DFT results

hcp Os by r2SCAN0 → K0 480 GPa [measured: bulk modulus 405.2 GPa (300 K)]
cubic BaTiO3 (Pm-3m), on the r2SCAN structure by RPA → K0 179 GPa [measured: bulk modulus 200 GPa (cubic perovskite)]
WB4 (P63/mmc) by PBE0 → K0 316 GPa [measured: WB4 (hexagonal hP10, P63/mmc): bulk modulus 262.5 GPa (single crystal, 295 K, single-crystal X-ray diffraction under pressure to 54 GPa)]
paraelectric SbSI by optB86b-vdW, Reuss's bound, as under hydrostatic pressure → K0 20 GPa
matlockite-type PbBrF by r2SCAN, Reuss's bound, as under hydrostatic pressure → K0 34 GPa
Rb2CuCl4 (Cmce) by vdW-DF3-opt2 → K0 18 GPa
half-Heusler ZrNiSn by PBE+D3 → K0 132 GPa
hcp Zn (No. 194) by HSE06+D3, Reuss's bound, as under hydrostatic pressure → K0 72 GPa [measured: bulk modulus 61.459 GPa (isothermal)]
orthorhombic CsPbBr3 by vdW-DF2, Reuss's bound, as under hydrostatic pressure (remark: it relaxed far from the starting structure) → K0 16 GPa [measured: bulk modulus 17.5 GPa (orthorhombic perovskite, 300 K, high-pressure synchrotron powder XRD)]
CoCO3 (No. 167) by r2SCAN+D3, Reuss's bound, as under hydrostatic pressure (remark: D3 may have made this false) → K0 134 GPa [measured: bulk modulus 125 GPa (calcite structure, powder, 300 K, high-pressure energy-dispersive XRD)]
half-Heusler ErPdBi by optB86b-vdW → K0 88 GPa
CeNiC2 (Amm2) by r2SCANh, Reuss's bound, as under hydrostatic pressure → K0 132 GPa
hcp Co (P63/mmc) by r2SCAN, Reuss's bound at 300 K → K0 213 GPa [measured: bulk modulus 191.4 GPa (300 K)]
Mg3Al2Si3O12 (No. 230) by HSE06+D3 → K0 183 GPa [measured: bulk modulus 171 GPa (pyrope, 300 K, synthetic sample, K' refined)]
calcite-type MnCO3 by PBE0, Reuss's bound, as under hydrostatic pressure → K0 103 GPa [measured: bulk modulus 107 GPa]
NaLiHSiB3O8 (P21/c) by rev-vdW-DF2 → K0 58 GPa